Ag₂Sb₂S₃Te₃ (space group Cm); GGA-PBE; lattice constant a: 10.30 Å; lattice constant b: 8.257 Å; lattice constant c: 8.071 Å; density: 5.233 g/cm³; mean distance to the nearest neighbour: 2.589 Å; β of the conventional cell: 119.9 °
FeCoPtNi (space group Pm), -1.5% uniaxial strain along [100]; GGA-PBEsol; longest distance from Co to its first shell of neighbours: 2.908 Å
RuCoIrPtSi₈ (space group Pmm2), +2.4% biaxial strain in the (001) plane, other dimensions held; GGA-PBEsol; mean distance to the nearest neighbour: 2.396 Å; shortest distance from Pt to its first shell of neighbours: 2.533 Å; longest distance from Pt to its first shell of neighbours: 2.582 Å
MgZnO2 (space group R-3m), +2% biaxial strain in the (0001) plane; GGA-PBE; lowest optical phonon at the zone centre (negative if imaginary): 141.5 cm⁻¹; mean electronic relative permittivity: 4.158; long-wavelength refractive index (mean over directions): 2.039; birefringence (extraordinary less ordinary index): -0.032
TaNb3C2N2 (space group Pmm2), +1% biaxial strain in the (001) plane; LAK; density of states within about 0.2 eV of the Fermi level: 0.546 states/eV per atom
NbTiCN (space group Cm); LAK (remark: doubtful: it includes the strain energy of another functional's geometry); formation energy: -1.1 eV/atom
Cs6OBr4 (space group R-3c); HSE06@PBE; calculated band gap: 3.3 eV
wurtzite CdSe (space group P6₃mc), +2.4% biaxial strain in the (0001) plane; PBE+D3(BJ); volume: 29 Å³/atom; vs experiment: unstrained CdSe (P63mc): volume 28.05 Å³/atom (diffraction)
CsWN₂F (space group P4/mmm); PET-MAD-S 1.6 (machine-learned potential) (remark: without LO-TO splitting); highest zone-center phonon frequency: 490 cm-1
PtAl4 (space group Ccce); LDA; volume: 17 Å³/atom
GeSi3C3Sn (space group P3m1), -0.75% biaxial strain in the (10-10) plane; GGA-PBEsol; lattice constant c: 11.42 Å; density: 4.682 g/cm³; mean distance to the nearest neighbour: 1.980 Å; shortest distance from Ge to its first shell of neighbours: 2.274 Å; longest distance from Ge to its first shell of neighbours: 2.365 Å; strain normal to the (10-10) plane: 0.499 %
Co₂AgPd (space group P2/m), +1% uniaxial strain along [001]; revPBE; density of states within about 0.2 eV of the Fermi level: 1.125 states/eV per atom; mean Fermi velocity: 2.904 10⁵ m/s; spin polarisation near the Fermi level: -73.49 %; largest spin moment on one atom: 1.875 μB
CdBe₅Se₆ (space group P3m1); GGA-PBEsol; static dielectric constant: 8
Ge2CO6 (space group C222); GGA-PBEsol; formation energy: -1.3 eV/atom
MgZnCl₄ (space group Cmmm); GGA-PBE; hole mass (harmonic mean over directions): 1.596 m_e
HAsO₃ (space group R-3); PBE+D3; calculated band gap: 2.2 eV
Ge2SSe, sheet, +4% uniaxial strain along a shortest lattice vector, other dimensions held; HSE; electron affinity: 3.4 eV
Mn₆IrPd (space group P-6m2); GGA-PBE; lattice constant a: 5.197 Å; lattice constant c: 4.029 Å; density: 11.07 g/cm³; mean distance to the nearest neighbour: 2.429 Å; shortest distance from Ir to its first shell of neighbours: 2.589 Å; longest distance from Ir to its first shell of neighbours: 2.602 Å
Li₂SnWO₆ (space group P4/m); GW (G₀W₀@PBEsol); calculated band gap: 3.7 eV
spinel Mg₂SiO₄, +5.4% shear strain between [001] and [110]; PBE+D3(BJ); hole mass (harmonic mean over directions): 2.078 m_e; energy relative to the unstrained cell: 10.82 meV/atom; shear stress: 6.759 GPa
GaAl₂As₃ (space group P3m1), +2.4% biaxial strain in the (0001) plane; GGA-PBEsol; strain normal to the (0001) plane: -1.220 %
ZrCl₄ (space group P2/c), -1.2% uniaxial strain along [100]; PBE+D3(BJ); longest distance from Zr to its first shell of neighbours: 2.680 Å; mean transverse strain: 0.351 %
Sc₂InGaO₆ (space group R3), -1% uniaxial strain along [0001]; GGA-PBEsol; lattice constant a: 5.276 Å; lattice constant c: 14.02 Å; density: 5.461 g/cm³; mean distance to the nearest neighbour: 2.013 Å; shortest distance from O to its first shell of neighbours: 1.957 Å; longest distance from O to its first shell of neighbours: 2.263 Å
PbZrBr6, sheet, -3% biaxial strain in its plane; LDA; energy relative to the unstrained cell: 5.767 meV/atom; mean in-plane stress, positive in tension: -0.612 N/m
Zr₂CN (space group R-3m), +0.75% biaxial strain in the (0001) plane; GGA-PBEsol; strain normal to the (0001) plane: -0.481 %
RbLaS2 (space group R-3m), -2.4% biaxial strain in the (10-10) plane; GGA-PBEsol; energy relative to the unstrained cell: 8.483 meV/atom; mean in-plane stress, positive in tension: -1.956 GPa
GeSi₃O₈ (space group C2), -1% uniaxial strain along [001]; B3LYP; calculated smallest direct gap: 6.943 eV
Li₆In₅Sn (space group P3m1); SevenNet-0 (machine-learned potential) (remark: without LO-TO splitting); highest zone-center phonon frequency: 249 cm-1
AgNaCl₂ (space group R-3m); GW (G₀W₀@PBE); calculated smallest direct gap: 4.565 eV
VWO₄ (space group Pmn2₁); GGA-PBE; density of states within about 0.4 eV of the Fermi level: 0.444 states/eV per atom; spin polarisation near the Fermi level: 36.65 %
Ca₂TiTaO₆ (space group P4/mmm), at 12 GPa; r²SCAN; density of states within about 0.2 eV of the Fermi level: 0.185 states/eV per atom
Ba₆GeN₂Te (space group P-6m2); MACE-MPA-0 (machine-learned potential); volume: 33 Å³/atom